Simulation summary

compound & symmetry & case & lab value & functional & result \\
\hline
Na3AuTe2 & I4132 & +3.6% uniaxial strain along [111] & - & HSE & computed smallest direct gap 2.879 eV; elastic strain energy 2.712 meV per atom; axial stress under uniaxial loading (tensile positive) 0.798 GPa \\
trigonal NbMoSe$_4$ & P$\bar{3}$m1 & - & - & r²SCAN & computed band gap E$_g$ 0.00 eV \\
C40 TiSi$_2$ & P6$_2$22 & - & - & HISS & near-Fermi-level density of states (DOS, window half-width ≈ 0.2 eV) 0.284 states/eV per atom \\
orthorhombic W$_2$B$_3$ & Imm2 & +0.5% isotropic strain within the (100) plane & - & SevenNet-0 (machine-learned potential) & elastic strain energy 0.486 meV per atom; avg. in-plane stress (+ = tension) 1.537 GPa \\
rhombohedral Au$_6$In & R$\bar{3}$ & pressure: 5 GPa & - & AM05 & computed band gap E$_g$ 0.00 eV \\
AuCu3-type LaSn$_3$ & - & - & a = 4.77 Å (L1_2) & GGA-PBEsol & density 7.758 g/cc; average distance from each atom to its closest neighbor 3.346 Å; cell parameter a 4.732 Å; average La-site bond length (12 nearest neighbors) 3.346 Å \\
Hf2ReS3Se3 & Cm & - & - & rVV10 & near-Fermi-level density of states (DOS, window half-width ≈ 0.2 eV) 0.249 states/eV per atom \\
C18H8N4O2 & C2/m & - & volume = 10.04 Å³/atom (296 K, diffraction) & r²SCAN+D3(BJ) & average volume per atom 9.6 Å³/atom \\